First-principles data

| crystal | symmetry | system | method | atomic volume [Å³ per atom] | measured |
|---|---|---|---|---|---|
| VMnAl2 | F-43m | -2% uniaxial strain along [110] | optB86b-vdW | 12.7 | - |
| Pb$_4$SnTe$_5$ | Immm, orthorhombic | - | DFT (r2SCAN) | 34.4 | - |
| Cd$_4$Zn$_2$Se$_5$Te | Cm, monoclinic | - | BLYP+D3(BJ) | 27.8 | - |
| MgH$_4$O$_2$I$_2$ | C2/m, monoclinic | - | DFT (r2SCAN) | 19.5 | - |
| ZrGeO4 | Cmmm | -1.5% biaxial strain in the (010) plane | DFT (r2SCAN) | 10.8 | unstrained ZrGeO4 (I41/a): volume 10.41 Å³/atom (diffraction) |
| tetragonal barium tungstate | - | at 1.5 GPa | WC | 16.2 | - |
| ZrTiSnS6 | P3m1 | - | rVV10 | 22.1 | - |
| Ni$_5$AuSn$_6$ | R$\bar{3}$, rhombohedral | at 4 GPa | DFT-PBEsol | 17.1 | - |
| Ca$_3$La$_2$ | R$\bar{3}$m, rhombohedral | at 8 GPa | hybrid DFT (HSE06) | 32.1 | - |
| CaTiO$_3$ (calcium titanate) | R$\bar{3}$, rhombohedral | - | MS-B86bl | 12.5 | CaTiO3 (Pnma): volume 11.17 Å³/atom (diffraction) |
| HfInZn | P4/nmm, tetragonal | - | DFT-PBEsol | 20.2 | - |
| BaCu | Cmcm, orthorhombic | - | optB88-vdW | 31.9 | - |
| Hf2TiAl | P4/mmm | - | DFT (r2SCAN) | 19.0 | - |
| WGe2 | I4/mmm | - | mBEEF | 14.7 | - |
| Sn (tin) | Fmmm, orthorhombic | - | BEEF-vdW | 28.8 | Sn (I41/amd): volume 27.05 Å³/atom (diffraction) |
| InGaS$_3$ | Cmc2$_1$, orthorhombic | - | HSE06+D3(BJ) | 21.5 | - |